First-principles data

[PBE+D3(BJ)] Al4PAs2Sb [P-42m], N substituting for P, 1 in 8: calculated largest eigenvalue gap in the neighborhood of the Fermi level = 0.431 eV, calculated ε(lowest unoccupied) − ε(highest occupied) = 0.431 eV
[DFT-PBEsol] zinc-blende SiGe [F4̄3m], Ga_{Si} center, with 3.7% gallium: calculated largest eigenvalue gap in the neighborhood of the Fermi level = 0.397 eV, calculated ε(lowest unoccupied) − ε(highest occupied) = 0.000 eV [experiment: Si0.5Ge0.5 (alloy, amorphous): optical gap = 1.43 eV (film, hydrogenated a-Si,Ge:H, about 50 at.% Ge, magnetron sputtered, Tauc plot)]
[DFT-PBE] indium(I) tetrafluoroborate [Pnma], Se_{F} center (site 3 of 3), 1/16 substitution: calculated largest eigenvalue gap in the neighborhood of the Fermi level = 1.887 eV, calculated ε(lowest unoccupied) − ε(highest occupied) = 0.000 eV
[DFT-PBEsol] Al₃GaO₆ [R3], Hᵢ[0] center, supercell size: 40 atoms: calculated largest eigenvalue gap in the neighborhood of the Fermi level = 4.325 eV, calculated ε(lowest unoccupied) − ε(highest occupied) = 0.000 eV [experiment: Al3GaO6 (alloy, R-3c): band gap = 7.88 eV (film, XPS energy-loss onset)]
[HSE06@PBE] Ga₂SeS [P3m1]: calculated largest eigenvalue gap in the neighborhood of the Fermi level = 1.762 eV, calculated ε(lowest unoccupied) − ε(highest occupied) = 1.762 eV
[DFT-r2SCAN] matlockite-type BaFCl [P4/nmm], Se substituting for Cl, 1 in 8: calculated largest eigenvalue gap in the neighborhood of the Fermi level = 3.785 eV, calculated ε(lowest unoccupied) − ε(highest occupied) = 0.830 eV
[HSE03] delafossite copper indium oxide, Cu_{In}[0] center, supercell size: 28 atoms: calculated largest eigenvalue gap in the neighborhood of the Fermi level = 0.860 eV, calculated ε(lowest unoccupied) − ε(highest occupied) = 0.608 eV, net magnetic moment of the simulation cell (spin only) = 2 μB, max. atomic spin moment ms = 0.873 μB
[TPSS] Al₃In₂P₄As [R3m], Sn_{In} center (next to 4 P), 1/8 substitution: calculated largest eigenvalue gap in the neighborhood of the Fermi level = 1.281 eV, calculated ε(lowest unoccupied) − ε(highest occupied) = 0.000 eV